Simulation summary

| crystal | space group | system | functional | remark | result | lab value |
|---|---|---|---|---|---|---|
| CuHg2GaS4 | Aem2 | - | HSE06 | doubtful: it includes the strain energy of another functional's geometry | ΔE vs. I-4 order 8.536 meV/atom | - |
| L21 MnCo2Ge | - | (001)-plane biaxial strain: +1.6%, cell clamped out of plane | HSE06 | - | net magnetic moment μ 1.44 μB/atom | unstrained MnCo2Ge (Heusler, Fm-3m): saturation moment per atom = 1.23 μB |
| trigonal As2 Ba1 O8 Ti1 | P-3 | (0001) biaxial strain, ε = +4.5% | r2SCAN | - | V/N 15.2 Å^3/atom | - |
| Au2Pb5 | R-3m | at 0.5 GPa | EAM (force field) | - | V/N 29.7 Å^3/atom | - |
| rhombohedral S2 Sc3 | R-3m | (10-10)-plane biaxial strain: -4.5%, cell clamped out of plane | MGGAC | - | calculated electronic band gap 0.00 eV | - |
| V5W3Pd4 | I4mm | I4mm order with 67% unlike pairs | optB88-vdW | - | mean density of states in a window of roughly ±0.4 eV centred on E_F 0.856 states/eV per atom | - |
| hexagonal Au5 Pt1 | P-62m | - | r2SCAN+SOC | - | mean density of states in a window of roughly ±0.2 eV centred on E_F 0.336 states/eV per atom | - |
| tetragonal Ga4 La1 Rh1 Si2 | P4/mmm | - | HSE06 | - | V/N 18.3 Å^3/atom | - |
| Cu3Au-type VPt3 | - | - | MACE-MPA-0 (machine-learned potential) | - | V/N 15.1 Å^3/atom | volume = 14.59 Å³/atom (diffraction) |
| rhombohedral Ni2 Se3 | R-3m | - | rVV10 | - | mean density of states in a window of roughly ±0.2 eV centred on E_F 0.664 states/eV per atom; G_Hill 26.44 GPa; modulus of elasticity (Hill average) 70.35 GPa; stiffness matrix element C11 121.7 GPa; stiffness matrix element C12 61.17 GPa; stiffness matrix element C13 46.65 GPa | - |
| Mn2Pd4InSn | R-3m | spins ferromagnetic | r2SCAN | - | net magnetic moment μ 1.09 μB/atom | - |
| tetragonal Fe1 Mg5 Pd4 | P4/mmm | - | PBEsol | - | V/N 15.4 Å^3/atom | - |
| Y3Ga5O12 | Ia-3d | - | r2SCAN | - | Poisson's ratio from the Hill-averaged bulk and shear moduli 0.281; polycrystalline longitudinal sound velocity 7.146 km/s; shear sound speed (polycrystalline) 3.943 km/s; Debye temperature (elastic) 578.2 K | Poisson's ratio = 0.28 (garnet, single crystal, average from measured elastic constants, Brillouin scattering), Debye temperature = 584.5 K (garnet) |
| tetragonal Fe5 Pb1 | P4/mmm | spin-unpolarized | WC | doubtful: it includes the strain energy of another functional's geometry | total energy with respect to the ferromagnetically initialised solution 325.5 meV per Fe atom | - |
| beta-Si3N4 | - | -2.4% axial strain along [0001] at fixed cross-section | PBEsol | - | lowest zone-centre optic mode frequency (negative when imaginary) 176.3 1/cm; mean electronic dielectric constant ε_∞ 4.278; directionally averaged long-wavelength refractive index 2.068; double refraction (n_e − n_o) 0.004 | Si3N4 (β, P63/m): refractive index = 2.05 (at 589 nm, least principal value, depends strongly on additives or impurities); unstrained Si3N4 (P63/m): electronic permittivity = 4 |
| orthorhombic Bi2 S4 Sb1 | Imma | uniaxial [100] strain of +1% | HSE06 | - | mean density of states in a window of roughly ±0.4 eV centred on E_F 0.288 states/eV per atom; strain energy 0.183 meV/atom; uniaxial normal stress (compression negative) 0.197 GPa | - |
| trigonal Li1 Na1 S2 Zn1 | P3m1 | (0001) biaxial strain, ε = +1.5% | BLYP+D3 | - | m_h* (harmonic average over directions) 0.779 m₀; strain energy 2.943 meV/atom; average in-plane normal stress (+ tensile, − compressive) 1.556 GPa | - |
| cubic Ga1 Mn3 | Fm-3m | - | PET-OMat-S (machine-learned potential) | not the ground state | formation enthalpy -0.07 eV/atom | - |
| tetragonal Ag2 Li2 S4 Ti1 | I-42m | - | r2SCAN | - | calculated E_g^dir 2.323 eV | - |
| monoclinic Ca1 Cd1 O7 V2 | C2 | - | r2SCANh | - | calculated E_g^dir 4.354 eV | - |
| tetragonal Ca1 Fe1 Ni1 Si2 | I-4m2 | - | HSE06 | - | formation enthalpy -0.30 eV/atom | - |
| hexagonal Pd1 Si1 Ti1 | P-62m | - | HSEsol | - | incompressibility 193 GPa | - |
| hexagonal Ba1 Bi1 K1 | P-62m | - | AM05 | doubtful: the gap is so narrow that the bands may be inverted | m_h* (harmonic average over directions) 0.148 m₀ | - |
| monoclinic Co1 Fe2 Se4 | C2/m | - | PBEsol | - | V/N 15.3 Å^3/atom | - |